Simulation summary

formula, space group, case, method, calculated smallest direct gap [eV], experimental value
KY3S3TeSe, P-6, -, PBE, 1.110, -
AlGaIn₂N₄, "P3m1, #156", -, GW (G₀W₀@PBE), 0.950, -
O₂Si, "C2/c, #15", -0.75% [100] uniaxial strain, HSE06@PBE, 7.654, "unstrained O2Si (P42/mnm): optical gap = 8.75 eV (single crystal, 290 K, optical absorption threshold)"
AlNbO₆Pb₂, "P4/mmm, #123", -, PBE, 0.656, -
ordered Ti₀.₅Hf₀.₅O₂, "Cmmm, #65", at the lattice parameters of SnHfO₄, rSCAN, 2.373, -
CdO₄SnZn, "Imma, #74", under biaxial strain of +1.6% in the (010) plane, HSE06@PBE, 1.967, -
LiNaNbO₆Ta, "R3, #146", under biaxial strain of -2.4% in the (0001) plane, HSE06@PBE, 5.257, -
ScCu2GaO4, P-3m1, -, HSE03, 3.579, -
ordered Si₀.₁₂₅Ge₀.₈₇₅, "P4̄3m, #215", -, LDA, 0.576, -
CsKMgSe2, P-4m2, -, PBE0@PBE, 3.473, -
ordered Ba₀.₇₅Sr₀.₂₅O, "Pm3̄m, #221", -, PBE, 2.207, -
Br₂Ca₄NSb, "I4̄m2, #119", at 1 gigapascals, PBE0@PBE, 3.113, -
ordered Hf₀.₇₅Zr₀.₂₅O₂, "P4̄2m, #111", under biaxial strain of -2.4% in the (001) plane, HSE06@PBE, 6.533, -
tetragonal zircon BiO₄V, "I4₁/amd, #141", at 12 gigapascals, HSE06, 3.130, -
Sn3PtS6Se2, Cm, at 2 GPa, GW (G₀W₀@PBE), 1.277, -
O₆PbSr₂Ti, "P4/mmm, #123", -, rSCAN, 1.559, -